First-principles data

- YZrBi (space group P4/nmm): DFT-HSE06 calculated bandgap 0.0 eV
- ZnPb$_5$S$_6$ (space group P$\bar{3}$m1, trigonal): DFT-r2SCAN calculated bandgap 0.5 eV
- chalcopyrite GaCuTe$_2$ (space group I$\bar{4}$2d, tetragonal): DFT-r2SCAN calculated bandgap 0.7 eV; vs measured: band gap 1.24 eV (chalcopyrite, direct)
- rhombohedral GeTe, +3.6% shear strain between [11-20] and [1-100]: DFT-HSE06 calculated bandgap 0.4 eV; vs measured: unstrained GeTe (R3m): optical gap 0.5 eV
- inverse Heusler SnRuMn$_2$, -1% biaxial strain in the (111) plane: PBEsol+DMFT calculated bandgap 0.0 eV
- Cu$_4$Ca$_2$Te$_3$Se (space group Cm, monoclinic): DFT-HSE06 calculated bandgap 1.6 eV
- SnRh$_2$Ba (space group R$\bar{3}$m, rhombohedral), -1.5% uniaxial strain along [0001]: HSE12s calculated bandgap 0.0 eV
- SnPtScLi (space group F$\bar{4}$3m, cubic), +3% biaxial strain in the (001) plane: vdW-DF calculated bandgap 0.6 eV
- PNO (space group Cc), +3% biaxial strain in the (001) plane, other dimensions held: DFT-PBEsol calculated bandgap 4.9 eV
- GaInAg$_2$Te$_4$ (space group I$\bar{4}$2m, tetragonal): DFT (LDA) calculated bandgap 0.0 eV; vs measured: AgGa0.5In0.5Te2 (alloy, I-42d): band gap 1.12 eV (film, 295 K, optical absorption edge)
- Zn$_3$Hg$_2$CdTe$_6$ (space group P3m1, trigonal): DFT-HSE06 calculated bandgap 0.8 eV
- Cd$_2$GeSiSb$_4$ (space group I$\bar{4}$, tetragonal), at 3 GPa: HISS calculated bandgap 1.1 eV
- Na$_2$RbAs (space group R$\bar{3}$m, rhombohedral): DFT-HSE06 calculated bandgap 0.5 eV
- GaAlAsBi (space group R3m), on the lattice of GaAlAsSb: TASK calculated bandgap 0.0 eV
- BeLiAs (space group P4/nmm, tetragonal): GW (G0W0@PBE) calculated bandgap 1.7 eV
- RbCsH$_4$P$_2$ (space group Pm, monoclinic): B3PW91 calculated bandgap 3.4 eV
- RbKBr2 (space group Fm-3m): DFT-HSE06 calculated bandgap 5.1 eV
- In$_5$PdCa (space group P4/mmm, tetragonal): DFT-HSE06 calculated bandgap 0.0 eV
- Mg$_2$C (space group Fm$\bar{3}$m, cubic), -1.5% biaxial strain in the (001) plane: r²SCAN+D4 calculated bandgap 1.1 eV
- SnCa$_2$Te$_3$ (space group Immm, orthorhombic), +2% uniaxial strain along [010], other dimensions held: DFT-r2SCAN calculated bandgap 1.3 eV
- ZnSrBa$_2$ (space group P4/mmm, tetragonal): rMS-RPBEl calculated bandgap 0.0 eV
- AuZr (space group Cmcm, orthorhombic), on the lattice of ZrRh: AM05 calculated bandgap 0.0 eV
- CaLa2Zn (space group P4mm): DFT (LDA) calculated bandgap 0.0 eV
- HfCo$_2$Si$_2$ (space group I4/mmm, tetragonal): BLYP calculated bandgap 0.0 eV
- Mo$_2$HfSiC$_4$ (space group P3m1, trigonal), on the lattice of TiMo2SiC4: LDA+SOC calculated bandgap 0.0 eV
- V$_4$WMo (space group F$\bar{4}$3m, cubic): AM05 calculated bandgap 0.0 eV
- CoAuCu (space group P3m1): HISS calculated bandgap 0.0 eV
- Mo$_2$W$_2$S$_7$Se (space group P3m1, trigonal), +1.5% biaxial strain in the (0001) plane: rVV10 calculated bandgap 0.3 eV
- Sn$_4$SrSe$_5$ (space group Immm, orthorhombic): DFT-HSE06 calculated bandgap 0.5 eV
- SnBi$_2$PbO$_6$ (space group R3, rhombohedral): DFT-HSE06 calculated bandgap 3.4 eV
- Ga$_2$In$_4$As$_3$Sb$_3$ (space group P3m1, trigonal), +1% uniaxial strain along [1-100], other dimensions held: DFT-r2SCAN calculated bandgap 0.0 eV
- BiSc$_2$O$_2$ (space group I4/mmm, tetragonal): TM calculated bandgap 0.0 eV